Q: What does LDA give for MnVAsP [P3m1, #156] (under 1.5 GPa)?
A: The magnetic moment is 0.33 μB per atom.

Task: estimate the PBEsol result for NbC [P-6m2].
Answer: volume 11.3 Å³/atom
Experimentally, NbC (Fm-3m) has a volume of 11.16 Å³/atom (diffraction).

Q: What does PET-MAD-S 1.6 (machine-learned potential) give for Hg2SnSe2Te [Imm2, #44]?
A: The formation enthalpy is -0.21 eV atom⁻¹.

Task: estimate the PBE result for a sheet of germanium monosulfide (GeS) (biaxial in-plane strain ε = -1%).
Answer: theoretical bandgap energy 1.56 eV

Q: What does PBE give for Ga2BiAlO6 [Cm, #8] (remark: doubtful: it includes the strain energy of another functional's geometry)?
A: The formation enthalpy is -1.83 eV atom⁻¹.

Q: What does PBE0@PBE give for a sheet of indium monoselenide (InSe)?
A: The electron affinity χ is 3.74 eV.

Q: What does SCAN give for TiGa2 [P6/mmm, #191]?
A: The theoretical bandgap energy is 0.00 eV.

Q: What does HSE06+D3(BJ) give for VOCl [Pmmn] (+2.25% biaxial strain in the (001) plane, other dimensions held)?
A: The theoretical bandgap energy is 2.51 eV.
Measurements on VOCl (Pmmn) find an optical gap of 2.1 eV (roughly, at an unstated temperature, by optical absorption, on thin flakes).

Task: estimate the LDA result for TaNb5N6 [C2/m, #12] (in the unit cell of TaMo5N6).
Answer: mean nearest-neighbour (NN) spacing 2.154 Å and Nb-site bond length averaged over the 6 nearest neighbours 2.162 Å

Task: estimate the PBE+D3 result for cubic perovskite RbZnF3 [Pm-3m].
Answer: average electron effective mass 0.46 m₀

Task: estimate the HSEsol result for Cd2Sc2InGaO8 [C2/m, #12] (ε_biax = -3% in the (010) plane, all other strains zero).
Answer: theoretical bandgap energy 3.41 eV

Task: estimate the PBE result for Hf3Zr2C5 [C2/m, #12] ([001] axis strained uniaxially by +1.6%).
Answer: d_max from C to its first coordination shell 2.357 Å and strain averaged over the two transverse directions -0.331 %